DFT results

Calculations on ZnPtMg2 [Fm-3m] with DFT (PBEsol) yield a calculated band gap of 0.00 eV. Calculations on Ni2CoFe3 [Pmmm] with MEAM (force field) yield a modulus of rigidity (Hill average) of 61.17 GPa, a Young's modulus (Voigt–Reuss–Hill average) of 165.9 GPa, a Hill-averaged Poisson ratio of 0.356, a polycrystalline longitudinal elastic wave velocity vl of 5.761 km/s, a transverse wave speed cT in a polycrystalline solid of 2.720 km/s and a ΘD (elastic) of 403.6 K. Calculations on Sn2BaRb2Te4 [C2/m] with DFT (r2SCAN) yield a calculated band gap of 0.88 eV. With DFT (r2SCAN), we obtain for AuPd2 [Immm] a mean density of states in a window of roughly ±0.2 eV centred on EF of 1.358 states/eV per atom, an average Fermi velocity of 2.818 10⁵ m/s, an orientationally averaged unscreened plasma frequency of 6.111 eV, a mean ρ0 × λ over crystal directions of 7.072 10⁻¹⁶ Ω m² and a total-energy difference E − E_I4/mmm of -6.62 meV per atom. With DFT (r2SCAN), we obtain for ZnAg2SiSe2S2 [Pc] a low-frequency dielectric constant of 9.1. Calculations on CuSrCl4 [I4/mcm] with hybrid DFT (HSE06) (remark: not the ground state) yield a CBM effective mass of 1.10 m₀. Calculations on Mg2LaYZn4In2 [C222] with hybrid DFT (HSE06) yield an average volume per atom of 22.1 Å³ per atom. With DFT (PBEsol), we obtain for Ni4N [Pm-3m] (+2.4% biaxial strain in the (001) plane, other dimensions held) a calculated band gap of 0.00 eV. Calculations on PtTiSSe3 [P3m1] with DFT (PBEsol) yield a mean density of states in a window of roughly ±0.2 eV centred on EF of 0.240 states/eV per atom. With PET-OMAD-S+D3(BJ) (machine-learned potential), we obtain for MgBaPH [P63mc] (-2% biaxial strain in the (0001) plane) a total energy per atom referenced to zero strain of 5.794 meV per atom and an average in-plane stress (tensile positive) of -2.383 GPa. With DFT (r2SCAN), we obtain for La4P3Se [I4/mmm] an average volume per atom of 28.0 Å³ per atom. With BEEF-vdW, we obtain for Sn2MgBeAs4 [I-42m] an enthalpy of formation of -0.23 eV/atom. With DFT (r2SCAN), we obtain for Cu2Ga2STe3 [C2] (-1% biaxial strain in the (001) plane) a total energy per atom referenced to zero strain of 1.570 meV per atom and an average in-plane stress (tensile positive) of -1.023 GPa. With DFT (r2SCAN), we obtain for Sn13C [I-4m2] an average volume per atom of 32.2 Å³ per atom. Calculations on AgScBaS2Se [Cmcm] (at 1 GPa) with DFT (r2SCAN) yield a low-frequency dielectric constant of 25.1. With hybrid DFT (HSE06), we obtain for chalcopyrite zinc tin diarsenide (-2.4% uniaxial strain along [001], other dimensions held) a calculated band gap of 0.72 eV. Experiment gives unstrained ZnSnAs2 (chalcopyrite, I-42d) a band gap of 0.73 eV (at Γ). Calculations on InPd3 [Pm-3m] (+1.6% uniaxial strain along [110]) with rev-vdW-DF2 yield an average volume per atom of 16.1 Å³ per atom. Calculations on ordered CdS0.2Se0.8 [I-4] with PET-OMat-S (machine-learned potential) yield an enthalpy of formation of -0.63 eV/atom. With r2SCAN+D4, we obtain for InKO2 [R-3m] a softest optical mode frequency at q = 0 (negative if unstable) of 117.8 cm-1, a mean high-frequency relative permittivity of 3.598, an orientationally averaged refractive index in the long-wavelength limit of 1.897 and a linear birefringence (e-ray index minus o-ray index) of -0.166. With hybrid DFT (HSE06), we obtain for In3Co2Zr3 [P-62m] a calculated band gap of 0.00 eV. With DFT (PBEsol), we obtain for SnMg4S4Te [R3m] a calculated band gap of 0.58 eV. With HISS, we obtain for Cu3Ag [P-6m2] a mean density of states in a window of roughly ±0.2 eV centred on EF of 0.226 states/eV per atom, an average Fermi velocity of 13.73 10⁵ m/s, a modulus of rigidity (Hill average) of 36.19 GPa, a Young's modulus (Voigt–Reuss–Hill average) of 97.81 GPa, a C11 of 169.8 GPa and a C12 of 97.23 GPa. Calculations on pyrite-type silicon(IV) oxide [Pa-3] (at 6 GPa) with PBE0 yield a calculated Eg^dir of 7.689 eV. Experimentally, SiO2 (P42/mnm) at ambient pressure has an optical gap of 8.75 eV (single crystal, 290 K, optical absorption threshold). With MACE-MPA-0 (machine-learned potential), we obtain for SnCdNa2S4 [I-4] an average volume per atom of 27.7 Å³ per atom.